Computed values

Crystal	Space group	Case	Functional	Volume [Å³/atom]	experiment
PtGeTe3	R3m	-	r²SCAN+rVV10	26.6	-
B1 neodymium monosulfide	-	-	PBE	23.9	volume 23.03 Å³/atom (diffraction)
ordered Cs0.5Li0.5Pb	I-42d	-	r2SCAN	39.6	-
Pb2OIF	Cmme	-	r²SCAN+rVV10	23.4	-
iridium(III) selenide	Pbcn	ISPIN = 1	HSE06+D3	17.5	-
ordered In0.5Al0.5Sb	P-4m2	-	r²SCAN+rVV10	31.8	-
Sr2BiGaO6	I4/m	-	r2SCAN	13.0	-
CuAuF5	P-1	-	r2SCAN	13.7	volume 13.74 Å³/atom (diffraction)